ordered Cs0.25K0.75Br (Im-3m), substitutional S on the Br site, 1 out of 16
functional: RPBE
M_tot per cell: 0.994 μ_B
maximum spin magnetic moment on a single atom: 0.496 μ_B

rhombohedral alite (Ca3SiO5)
functional: SevenNet-l3i5 (machine-learned potential)
formation energy: -3.00 eV/atom
lab value: formation enthalpy = -2929 kJ/mol (hatrurite, 298 K)

K4HgP2 (R-3m), Rb substituting for K (10-fold site), 1 in 16
functional: PBEsol+D3
remark: doubtful: it includes the strain energy of another functional's geometry
substitution energy E_sub: 0.05 eV

Pt3TiSi3Ge (Pm)
functional: DFT-PBEsol
electronic density of states near the Fermi level (within about 0.4 eV): 0.500 states/eV per atom

3R-MoSe2 (R3m), substitutional As on the Se site (site 1 of 2), -0.75% (0001) epitaxial strain, dopant fraction 1/24
functional: PET-OMat-S+D3(BJ) (machine-learned potential)
substitution energy E_sub: 1.06 eV

RuCePO (P4/nmm)
functional: CHGNet 0.3.0 (machine-learned potential)
atomic volume: 16.0 Å³/atom

luzonite-type In0.25Ga0.75P
functional: DFT-PBE
longitudinal acoustic velocity (polycrystalline average): 5.576 km/s
shear sound speed (polycrystalline): 3.241 km/s
ΘD (elastic): 380.9 K

cubic perovskite BaRuO3 (Pm-3m)
functional: DFT-r2SCAN
net magnetization: 0.45 μB per atom
lab value: saturation moment per atom = 0.16 μB (3C cubic perovskite)